| Formula | Space group | Case | experiment | Functional | Theoretical E_gap [eV] |
|---|---|---|---|---|---|
| Sr2TaNbN2O4 | P4cc | 2.5 GPa | - | r²SCAN | 1.68 |
| NbPt | P2/m | sheared by +3.38% between the [001] and [010] axes | unstrained NbPt (phase not stated): band gap 0 eV (a metal, no gap) | r²SCAN | 0.00 |
| copper germanium sulfide | Imm2 | 2.5 GPa | Cu2GeS3 (Cc) at ambient pressure: band gap 1.59 eV (exciton photoluminescence) | HSE06 | 0.74 |
| Ga2AlP3 | Cm | - | - | GLLB-SC | 2.46 |
| CsAlSe2 | C2/c | same cell size and shape as CsGaSe2 | - | HSE06 | 3.75 |
| Ni4S | P-42_1c | - | - | HISS | 0.00 |
| C6H2B2Cl2Se4 | P-1 | 2 GPa | - | rVV10 | 2.48 |
| MgSn5O6 | P4mm | - | - | HSE06@PBE | 1.13 |